DFT results

Task: estimate the r2SCAN meta-GGA result for SnIn2F6 (space group No. 225).
Answer: density 4.766 g/cm³, mean distance to the nearest neighbour 2.222 Å, lattice constant a 8.637 Å and mean distance from the In site to its 12 nearest neighbours 3.059 Å

Q: What does r2SCAN meta-GGA give for NbZr2B6 (space group No. 166)?
A: The density is 6.336 g/cm³, the mean distance to the nearest neighbour is 2.038 Å, the lattice constant a is 5.438 Å, the lattice constant c is 10.45 Å and the mean distance from the Zr site to its 12 nearest neighbours is 2.514 Å.

Task: estimate the r2SCAN+D3(BJ) result for AsS2 (space group R-3m).
Answer: density 3.816 g/cm³, mean distance to the nearest neighbour 2.456 Å, lattice constant a 3.434 Å, lattice constant c 35.54 Å and mean distance from the S site to its 3 nearest neighbours 2.456 Å

Task: estimate the r2SCAN+rVV10 result for InBN2 (space group No. 156).
Answer: density 4.856 g/cm³, mean distance to the nearest neighbour 1.883 Å, lattice constant a 2.698 Å, lattice constant c 25.01 Å and mean distance from the In site to its 3 nearest neighbours 2.207 Å

Task: estimate the HSE06 hybrid DFT result for MgSb2O6 (space group No. 162).
Answer: density 5.742 g/cm³, mean distance to the nearest neighbour 2.009 Å, lattice constant a 5.168 Å, lattice constant c 4.548 Å and mean distance from the Sb site to its 6 nearest neighbours 1.987 Å
Experiment gives it a = 5.116, c = 4.538 Å (powder XRD). Experiment gives MgSb2O6 (bystromite, P42/mnm) a density of 5.7 g/cm³.

Q: What does r2SCAN meta-GGA give for Sc6Mg2O (space group No. 225) ((001) biaxial strain, ε = -3.6%)?
A: The density is 3.074 g/cm³, the mean distance to the nearest neighbour is 2.406 Å, the shortest distance from Mg to its first shell of neighbours is 3.102 Å, the longest distance from Mg to its first shell of neighbours is 3.213 Å and the strain normal to the (001) plane is 3.288 %.

Task: estimate the r2SCAN meta-GGA result for ZnFeGe2O6 (space group No. 146).
Answer: density 6.012 g/cm³, mean distance to the nearest neighbour 1.905 Å, lattice constant a 4.983 Å, lattice constant c 13.96 Å and mean distance from the Ge site to its 6 nearest neighbours 1.910 Å

Q: What does r2SCAN meta-GGA give for Cs3AlF6 (space group I4/mmm)?
A: The density is 4.463 g/cm³, the mean distance to the nearest neighbour is 2.160 Å, the lattice constant a is 6.322 Å, the lattice constant c is 10.05 Å and the mean distance from the Al site to its 6 nearest neighbours is 1.827 Å.